{"formula": "Sn4S7Se", "sg": "R3m, rhombohedral", "xc": "LDA", "elastic constant C33 [GPa]": 93.63, "elastic constant C44 [GPa]": 25.74, "Poisson's ratio (Hill average)": 0.237, "longitudinal speed of sound in a polycrystal [km/s]": 4.141, "transverse speed of sound in a polycrystal [km/s]": 2.429, "elastic Debye temperature [K]": 282.5}
{"formula": "ScCuTe2", "sg": "P3m1", "xc": "PBE", "elastic constant C33 [GPa]": 83.73, "elastic constant C44 [GPa]": 22.23, "Poisson's ratio (Hill average)": 0.315, "longitudinal speed of sound in a polycrystal [km/s]": 3.871, "transverse speed of sound in a polycrystal [km/s]": 2.012, "elastic Debye temperature [K]": 225.2}
{"formula": "GeSiS4", "sg": "P-4m2, tetragonal", "xc": "PBE+D3(BJ)", "elastic constant C33 [GPa]": 27.68, "elastic constant C44 [GPa]": 12.20, "Poisson's ratio (Hill average)": 0.256}
{"formula": "ε-InSe", "xc": "PBE+D3(BJ)", "elastic constant C33 [GPa]": 33.18, "elastic constant C44 [GPa]": 10.30}
{"formula": "Ba2TiZrO6", "sg": "P4/mmm, tetragonal", "case": "lattice parameters set to Ba2HfZrO6 values", "xc": "r2SCAN", "elastic constant C33 [GPa]": 226.7, "elastic constant C44 [GPa]": 96.38, "Poisson's ratio (Hill average)": 0.211, "longitudinal speed of sound in a polycrystal [km/s]": 6.569, "transverse speed of sound in a polycrystal [km/s]": 3.974, "elastic Debye temperature [K]": 533.6}
{"formula": "wurtzite CdTe", "sg": "P63mc", "xc": "PBEsol", "elastic constant C33 [GPa]": 71.64, "elastic constant C44 [GPa]": 11.86, "Poisson's ratio (Hill average)": 0.351, "longitudinal speed of sound in a polycrystal [km/s]": 3.218, "transverse speed of sound in a polycrystal [km/s]": 1.541, "elastic Debye temperature [K]": 158.9, "lab value": "CdTe (sphalerite, F-43m): Debye temperature 164 K (0 K); CdTe (zincblende, F-43m): Poisson's ratio 0.41, longitudinal speed of sound 3.35 km/s, transverse speed of sound 1.7 km/s (300 K)"}
{"formula": "WRe3", "sg": "P4/mmm, tetragonal", "xc": "PBE", "elastic constant C33 [GPa]": 455.1, "elastic constant C44 [GPa]": 183.1, "Poisson's ratio (Hill average)": 0.338, "longitudinal speed of sound in a polycrystal [km/s]": 5.065, "transverse speed of sound in a polycrystal [km/s]": 2.508, "elastic Debye temperature [K]": 338.6, "lab value": "WRe3 (α-Mn type, I-43m): Debye temperature 348 K (calorimetric)"}
{"formula": "GaAl2As2Bi", "sg": "P3m1, trigonal", "case": "lattice parameters set to GaAl2As2Sb values", "xc": "PBEsol", "elastic constant C33 [GPa]": 128.6, "elastic constant C44 [GPa]": 26.77, "Poisson's ratio (Hill average)": 0.300, "longitudinal speed of sound in a polycrystal [km/s]": 4.463, "transverse speed of sound in a polycrystal [km/s]": 2.384, "elastic Debye temperature [K]": 271.7}
{"formula": "GaAl3As3Sb", "sg": "R3m", "xc": "PBEsol", "elastic constant C33 [GPa]": 130.6, "elastic constant C44 [GPa]": 31.36, "Poisson's ratio (Hill average)": 0.265, "Vickers hardness (empirical estimate) [GPa]": 5.466, "longitudinal speed of sound in a polycrystal [km/s]": 5.178, "transverse speed of sound in a polycrystal [km/s]": 2.926}
{"formula": "Cd2SSe", "sg": "R3m", "xc": "r2SCAN", "elastic constant C33 [GPa]": 89.58, "elastic constant C44 [GPa]": 13.87, "Poisson's ratio (Hill average)": 0.368, "longitudinal speed of sound in a polycrystal [km/s]": 3.884, "transverse speed of sound in a polycrystal [km/s]": 1.775, "elastic Debye temperature [K]": 198.5}
{"formula": "wurtzite AlP", "sg": "P63mc", "xc": "r2SCAN", "elastic constant C33 [GPa]": 185.9, "elastic constant C44 [GPa]": 41.00, "Poisson's ratio (Hill average)": 0.267, "Vickers hardness (empirical estimate) [GPa]": 7.535, "longitudinal speed of sound in a polycrystal [km/s]": 8.194, "transverse speed of sound in a polycrystal [km/s]": 4.622, "lab value": "AlP (zincblende, F-43m): Vickers hardness 9.4 GPa"}
{"formula": "SnPtS4", "sg": "P3m1, trigonal", "xc": "PBE+D3(BJ)", "elastic constant C33 [GPa]": 33.12, "elastic constant C44 [GPa]": 12.59, "Poisson's ratio (Hill average)": 0.246}
{"formula": "MoSiC2", "sg": "P63mc, hexagonal", "xc": "PBEsol", "elastic constant C33 [GPa]": 454.6, "elastic constant C44 [GPa]": 76.32}
{"formula": "Ga4Te3Se", "sg": "P3m1, trigonal", "xc": "PBE+D3(BJ)", "elastic constant C33 [GPa]": 37.43, "elastic constant C44 [GPa]": 10.09, "Poisson's ratio (Hill average)": 0.244}
{"formula": "Sr6SiN2S", "sg": "P4/mmm, tetragonal", "xc": "PBEsol", "elastic constant C33 [GPa]": 109.0, "elastic constant C44 [GPa]": 25.57}
{"formula": "LiRhO2", "sg": "R-3m, rhombohedral", "case": "lattice parameters set to LiCoO2 values", "xc": "PBEsol", "elastic constant C33 [GPa]": 309.0, "elastic constant C44 [GPa]": 110.4, "Poisson's ratio (Hill average)": 0.352, "longitudinal speed of sound in a polycrystal [km/s]": 7.122, "transverse speed of sound in a polycrystal [km/s]": 3.399, "elastic Debye temperature [K]": 571.5}
{"formula": "rutile SnO2", "sg": "P42/mnm", "xc": "r2SCAN", "elastic constant C33 [GPa]": 439.4, "elastic constant C44 [GPa]": 100.7, "Poisson's ratio (Hill average)": 0.292, "lab value": "C33 449.6 GPa (cassiterite (rutile structure), 298 K), C44 103.1 GPa (single crystal, 300 K), Poisson's ratio 0.29 (single crystal, Voigt-Reuss-Hill average of ultrasonic elastic constants)"}
{"formula": "Pt2ZnAg", "sg": "P4/mmm, tetragonal", "xc": "PBEsol", "elastic constant C33 [GPa]": 235.5, "elastic constant C44 [GPa]": 82.52}
{"formula": "MgHgSe2", "sg": "P3m1, trigonal", "xc": "PBEsol", "elastic constant C33 [GPa]": 74.63, "elastic constant C44 [GPa]": 11.50, "Poisson's ratio (Hill average)": 0.373, "longitudinal speed of sound in a polycrystal [km/s]": 3.413, "transverse speed of sound in a polycrystal [km/s]": 1.534, "elastic Debye temperature [K]": 170.9}
{"formula": "BaCaTi2O6", "sg": "P4mm, tetragonal", "xc": "PBE", "elastic constant C33 [GPa]": 40.85, "elastic constant C44 [GPa]": 42.26, "transverse speed of sound in a polycrystal [km/s]": 3.018, "elastic Debye temperature [K]": 423.7}
{"formula": "SrPbHf2O6", "sg": "P4/mmm, tetragonal", "xc": "PBEsol", "elastic constant C33 [GPa]": 355.2, "elastic constant C44 [GPa]": 74.70, "Poisson's ratio (Hill average)": 0.268, "longitudinal speed of sound in a polycrystal [km/s]": 5.801, "transverse speed of sound in a polycrystal [km/s]": 3.268, "elastic Debye temperature [K]": 450.1}
{"formula": "Ga2TeSe", "sg": "R3m, rhombohedral", "xc": "PBE+D3(BJ)", "elastic constant C33 [GPa]": 35.42, "elastic constant C44 [GPa]": 12.06, "Poisson's ratio (Hill average)": 0.235}
{"formula": "ZrSiC2", "sg": "P63mc, hexagonal", "xc": "PBEsol", "elastic constant C33 [GPa]": 251.2, "elastic constant C44 [GPa]": 17.79, "hole mass (harmonic mean over directions) [m_e]": 0.203}
{"formula": "SrBaHf2O6", "sg": "P4/mmm, tetragonal", "xc": "PBEsol", "elastic constant C33 [GPa]": 360.5, "elastic constant C44 [GPa]": 87.34, "Poisson's ratio (Hill average)": 0.247, "longitudinal speed of sound in a polycrystal [km/s]": 6.278, "transverse speed of sound in a polycrystal [km/s]": 3.640, "elastic Debye temperature [K]": 498.6}